DFT results

With PET-OMat-S (machine-learned potential), we obtain for GeTe (space group P63mc) (remark: doubtful: it includes the strain energy of another functional's geometry) an E − E<sub>rocksalt</sub> of 97.78 meV per atom.
In experiments on SrHfO3 (Pnma), the band gap is 6.1 eV (film, spectroscopic ellipsometry). Calculations on SrHfO<sub>3</sub> (space group R3m, no. 160) with GW (G0W0@PBE) yield a computed minimum direct band gap of 5.846 eV.
Calculations on Ti<sub>3</sub>GeO<sub>8</sub> (space group C2, no. 5) with PBEsol (remark: doubtful) yield a hole conductivity effective mass (directional harmonic mean) of 1.591 m_0.
With PBE+D3(BJ), we obtain for SnF<sub>4</sub> (space group I4/mmm, no. 139) (under 2 GPa pressure) (remark: doubtful) a hole conductivity effective mass (directional harmonic mean) of 3.130 m_0.
Calculations on In2GaAlSb4 (space group Pm) with PET-OMat-S (machine-learned potential) yield a heat of formation of -0.12 eV per atom.
With PET-OMat-S (machine-learned potential), we obtain for Sn2SSe (space group Pmm2) (-0.5% uniaxial strain along [010]) an average volume per atom of 26.7 Å3/atom.
Calculations on MgSe (space group P6<sub>3</sub>mc, no. 186) with MACE-MPA-0+D3(BJ) (machine-learned potential) yield an average volume per atom of 26.1 Å3/atom.
Calculations on Ca2Sc2CAs2 (space group P-6m2) with SevenNet-l3i5 (machine-learned potential) yield an incompressibility of 73 GPa.
Calculations on a nanosheet of NiC<sub>2</sub>N<sub>2</sub>S<sub>2</sub> with r²SCAN+rVV10 yield a computed band gap of 1.18 eV.
Calculations on Ti<sub>3</sub>Ir<sub>3</sub>GeSi<sub>2</sub> (space group P-62m, no. 189) (under 12 GPa pressure) with SevenNet-l3i5 (machine-learned potential) yield an average volume per atom of 14.4 Å3/atom.
Calculations on In8P5Sb3 (space group Pm) with PET-MAD-S 1.6 (machine-learned potential) yield an incompressibility of 55 GPa.
With LDA, we obtain for ScZrCo2In (space group Cmmm) (at 5 GPa) a near-Fermi-level density of states (DOS, window half-width ≈ 0.2 eV) of 0.937 states/eV per atom.